Task: estimate the LDA result for a (11-20)-oriented film of Al2CTe (about 7 Å thick (on the ordered crystal's own axes), with Se for the outermost Te).
Answer: IP 5.0 eV

Q: What does MACE-MPA-0 (machine-learned potential) give for Co on the Ir site in IrMo3 (space group #223) (1 in 8)?
A: The substitution energy E_sub is 0.8 eV.

Task: estimate the PBEsol result for the (111) surface of L12 Ag3Au (space group Pm-3m) (4.7 Å film).
Answer: ⟨dNN⟩ 2.866 Å, geometric slab thickness excluding atomic radii 2.379 Å and minimum nearest-neighbour distance 2.865 Å

Q: What does SevenNet-0 (machine-learned potential) give for the α-MoB2(11-20) surface (space group #191) (6.0 Å film)?
A: The surface energy γ is 1.3 J/m².

Task: estimate the PBE result for neutral Si on the C site (site 1 of 3) in Si3C (space group #156) (36-atom cell).
Answer: N(E) within ~0.4 eV of EF 0.175 states/eV per atom

Q: What does PBEsol give for the Li5NCl2(11-20) surface (space group #166) (7.2 Å film)?
A: The electron affinity is 1.9 eV.

Task: estimate the PBE result for the Al4Ni(10-11) surface (space group #166) (4.9 Å film).
Answer: ⟨dNN⟩ 2.478 Å, geometric slab thickness excluding atomic radii 4.165 Å and minimum nearest-neighbour distance 2.362 Å

Q: What does PBE+D3(BJ) give for In on the Sn site in Sn2TiSe6 (space group #164) (1 in 8)?
A: The a is 3.740 Å, the unit-cell parameter c is 17.89 Å, the average distance from the dopant site to its 6 nearest neighbors is 2.731 Å and the volume change per atom is -0.595 %.

Task: estimate the PBEsol result for a (10-10)-oriented film of Ta2C (about 8 Å thick, with W for the outermost Ta).
Answer: N(E) within ~0.2 eV of EF 0.646 states/eV per atom

Task: estimate the PET-MAD-S 1.6 (machine-learned potential) result for a neutral S vacancy defect (6-fold site) in Nb3S4 (space group #176) (28-atom cell, Nb-rich).
Answer: defect formation energy 1.4 eV

Q: What does LDA give for the (10-10) surface of MgCd2O3 (space group P-3m1) (5.6 Å film)?
A: The electron affinity is 5.3 eV.

Q: What does PBEsol give for the (110) surface of rock-salt SrO (space group Fm-3m) (9.1 Å film)?
A: The ⟨dNN⟩ is 2.450 Å, the geometric slab thickness excluding atomic radii is 7.069 Å and the minimum nearest-neighbour distance is 2.406 Å.

Q: What does PBE give for O substituting for N (site 3 of 8) in Ge3Si3N8 (space group Pm) (1 in 16) (remark: doubtful: it includes the strain energy of another functional's geometry)?
A: The substitution energy E_sub is 0.3 eV.

Q: What does r2SCAN give for the Al2Sc3N5(1 0 0) surface (space group #12) (10.4 Å film)?
A: The calculated electronic band gap is 1.4 eV.

Task: estimate the PET-MAD-S 1.6 (machine-learned potential) result for a neutral S vacancy defect in Pb3S2Se (space group #71) (30-atom cell, from the pure elements).
Answer: defect formation energy 2.9 eV

Q: What does HSE06 give for the Pb2SSe(1 0 0) surface (space group #129) (4.3 Å film)?
A: The calculated lowest direct bandgap is 2.390 eV.
When bulk PbS0.5Se0.5 (alloy, Fm-3m) is measured, the band gap is 0.33 eV (300 K).